First-principles data

| Crystal | Space group | Case | Functional | Result | expt. |
|---|---|---|---|---|---|
| Lu2Co2Al | Immm | - | SevenNet-l3i5 (machine-learned potential) | formation energy -0.5 eV/atom | - |
| HfS2 | Pca21 | - | PBEsol0 | computed smallest direct gap 2.936 eV | - |
| Br6CsLi2Sc | R-3 | - | r2SCAN+D3(BJ) | computed band gap 3.7 eV | - |
| Ta5W | P4/mmm | - | MS-PBEl | density of states within about 0.2 eV of the Fermi level 1.119 states/eV per atom | - |
| ordered In0.5Al0.5P0.5Sb0.5 | Pmm2 | - | PBEsol | lowest optical phonon at the zone centre (negative if imaginary) 30.59 cm⁻¹ | - |
| GaGeV4 | P4/mmm | -1% biaxial strain in the (001) plane | WC | density of states within about 0.2 eV of the Fermi level 0.764 states/eV per atom | - |
| CLaO | C2/m | - | HSE06 | volume 17 Å³/atom | - |
| B2In2PSb3 | R3m | - | r²SCAN | computed band gap 0.0 eV | - |
| LaO4V | I41/a | at 1.5 GPa | MACE-MPA-0 (machine-learned potential) | volume 14 Å³/atom | LaO4V (P21/c) at ambient pressure: volume 13.90 Å³/atom (293 K, diffraction) |
| Ce4Mn4SiGe3 | I4mm | at 20 GPa | r²SCAN | lattice constant a 5.689 Å; lattice constant c 12.10 Å; density 8.706 g/cm³; mean distance to the nearest neighbour 2.462 Å; shortest distance from Si to its first shell of neighbours 2.292 Å; longest distance from Si to its first shell of neighbours 2.292 Å | - |
| AgAlSe4Si | I-4 | - | PBEsol | elastic constant C13 32.54 GPa; elastic constant C33 56.07 GPa; elastic constant C44 29.63 GPa; Poisson's ratio (Hill average) 0.270; longitudinal speed of sound in a polycrystal 3.715 km/s; transverse speed of sound in a polycrystal 2.085 km/s | - |
| GaO4Ta | Cmmm | +3% uniaxial strain along [010], other dimensions held | LDA | computed band gap 2.0 eV | unstrained GaO4Ta (P2/c): band gap 4.61 eV (powder, diffuse reflectance) |